Computed values

Q: What does r2SCAN meta-GGA give for a (110) film of indium(III) antimonide (roughly 12 angstroms thick)?
A: The ionization energy is 4.84 eV.

Q: What does EAM (force field) give for Mg3Cu2Ag3 (C222) (remark: doubtful: it relaxed to a cell whose proportions differ from the given one's by over 8%)?
A: The Hill-averaged shear modulus GH is 22.68 GPa, the polycrystalline Young's modulus (Hill) is 62.42 GPa, the frequency of the highest optical mode at Γ in the computed cell is 369.8 1/cm, the mixing energy relative to Mg₃Cu₅ and Mg₃Ag₅ in the C222 structure is 3.598 meV/atom, the Poisson's ratio (Voigt–Reuss–Hill average) is 0.376 and the polycrystalline longitudinal sound velocity is 4.310 km s⁻¹.

Task: estimate the rev-vdW-DF2 result for PbSeO3 (P21/m).
Answer: unit-cell parameter a 4.522 Å, b-axis lattice constant 5.563 Å, length of lattice vector c 6.614 Å, mass density 6.960 g/cm³, average nearest-neighbor distance 1.892 Å and interaxial angle β in the conventional cell 106.6 °
In the lab, PbSeO3 (P21/m) shows a = 4.544, b = 5.514, c = 6.634 Å (single crystal, single-crystal X-ray diffraction, on the paper's own axes) and a density of 7 g/cm³ (monoclinic, 298 K).

Task: estimate the revPBE result for Ba substituting for K in KO3Cl phase II (R3m) (1 in 7) (remark: doubtful).
Answer: net spin magnetisation per cell 1 Bohr magnetons